Calculated properties

At the DFT-LDA level, Sc2GeSb2Te7 (P-3m1) (+2% biaxial strain in the (0001) plane) shows an energy relative to the unstrained structure of 5.583 meV/atom and a direction-averaged in-plane stress σip (positive for tension) of 1.550 GPa.

According to SOGGA, ScRhCu4 (F-43m) has a cell volume per atom of 12.9 Å³ per atom.

According to r²SCAN+D3(BJ), Sb4S2TeSe3 (Pm) has an avg. distance from Te to its 3 NNs of 2.977 Å and an avg. distance from Se to its 3 NNs of 2.790 Å.

According to rVV10, ordered Sn2Te2.5S0.5 (C2/m) has a bulk modulus B of 37 GPa.

When unstrained TaPd3 (I4/mmm) is measured, the volume is 15.01 Å³/atom (diffraction). According to EAM (force field), D022 TaPd3 (I4/mmm) (+1.5% biaxial strain in the (001) plane) has a cell volume per atom of 15.8 Å³ per atom.

At the HSE level, RaNiBr6 (R-3m) shows a cell volume per atom of 31.3 Å³ per atom.

At the SevenNet-l3i5 (machine-learned potential) level, Sb3Se2 (R-3m) (-3.6% biaxial strain in the (0001) plane) (remark: without LO-TO splitting) shows a highest optical phonon frequency at Γ of 173 cm^-1.

According to RPA@r²SCAN, HfMgB4 (P6/mmm) (1 + 1 superlattice) (remark: doubtful: it includes the strain energy of another functional's geometry) has a formation enthalpy of -0.57 eV per atom.

At the HSE level, AgCu2AuSn2 (I4mm) (+3.6% shear strain between [110] and [001]) shows a N(E) within ~0.2 eV of EF of 0.271 states/eV per atom, an energy relative to the unstrained structure of 0.744 meV/atom and a τ_shear of 0.385 GPa.

At the GGA-PBEsol level, BaPtAs2 (P2/m) shows a bulk modulus B of 63 GPa.

According to r²SCAN, ScZnGaSi (Pmmm) has a cell volume per atom of 16.0 Å³ per atom.

Experiment gives ScCuO2 (R-3m) an optical gap of 3.88 eV (3-layer polytype, powder, UV-vis absorption spectra). At the r²SCAN level, delafossite ScCuO2 (R-3m) shows a calculated lowest direct bandgap of 2.466 eV.